First-principles data

At the DFT (LDA) level, an aluminum substitutional on tin (Al_{Sn}) (4-fold site) in SnCSi [P3m1] (substituted fraction x = 1/8) shows a theoretical occupied-unoccupied gap of 0.000 eV.
Experimentally, Mg0.25Zn0.75O (alloy, wurtzite, P63mc) has a band gap of 3.8 eV (film, 300 K, optical absorption). According to HSE06@PBE, MgZn3O4 [Pm] has a theoretical band gap of 3.11 eV.
According to DFT-r2SCAN, NbV4Si3 [I4/mcm] has a unit-cell edge length a of 9.497 Å, a c-axis lattice parameter of 4.821 Å, a density of 5.819 g/cm3, an average distance from each atom to its closest neighbor of 2.453 Å and an average distance from Nb to its 6 nearest neighbors of 2.558 Å.
At the DFT-r2SCAN level, NbSiC₂(112̄0) [R3m] (4.8 Å thick) shows a vacuum work function of 4.22 eV.